Simulation summary

YRhZn, (10-10)-oriented film, slab thickness of about 12 Å, indexed in the ordered cell, Rh atoms nearest the surface replaced with Pd | HISS+SOC | work function φ: 3.1 eV
Sr2RuCuO6 in I4/m, (100) surface, 7.9 Å film | HSE06 hybrid DFT | magnetization M: 0.2 μB/atom
Ru₃IrS₈ in R-3 | revTPSS (remark: doubtful: it includes the strain energy of another functional's geometry) | enthalpy of mixing ΔH_mix from the Pa-3 end members IrS₂ and RuS₂: -1.845 meV per atom
LiLa₂FeO₆ in R-3 | SCAN0 (remark: not the ground state) | calculated widest DOS gap near the Fermi level EF: 3.162 eV | calculated E_LUMO − E_HOMO: 3.162 eV | largest local spin magnetic moment μ_spin: 2.906 μ_B
In2Si2O7 in C2/m, Fe substituting for Si, 1 in 8 | r²SCAN+rVV10 | total spin moment per cell: 4 μ_B | largest local spin magnetic moment μ_spin: 3.032 μ_B
Ti₃Ni in Imm2, Pt_Ni, 1 in every 9 substituted | r2SCAN meta-GGA | lattice parameter a: 2.878 Å | unit cell dimension b: 8.903 Å | unit cell dimension c: 4.848 Å | avg. dopant–NN distance (6 neighbors): 2.579 Å | relative change in mean atomic volume: 1.011 %
CsKSb3 in Fmmm, neutral Sb interstitial, 30-atom cell, from the pure elements | PET-OMat-S (machine-learned potential) | energy of formation: 0.7 eV
CoSe2 in C2/m | r2SCAN meta-GGA | volume: 17 Å³/atom; vs measured: CoSe2 (Pa-3): volume 16.76 Å³/atom (diffraction)
scheelite-type SrMoO4 in I41/a, Zn substituting for Mo, 1 in 8 | HSE06 hybrid DFT | calculated E_LUMO − E_HOMO: 3.089 eV | total spin moment per cell: 4 μ_B | largest local spin magnetic moment μ_spin: 0.836 μ_B
Sr₂Pt₄NiSi₃ in P-4m2, Vac_Si× (5-fold site), relative to the pure elements, supercell of 30 atoms | DFT (PBEsol) | energy of formation: 2.1 eV
Mg₂Cd₄Se₅Te in P1, As_Se (site 5 of 5), 1 in every 20 substituted | r2SCAN meta-GGA | lattice parameter a: 4.354 Å | unit cell dimension b: 7.568 Å | unit cell dimension c: 11.50 Å | avg. dopant–NN distance (4 neighbors): 2.600 Å | relative change in mean atomic volume: 0.007 %
Ir3Ge in I4/mcm, (101) surface, 6.6 Å film | HSE06 hybrid DFT | work function φ: 4.9 eV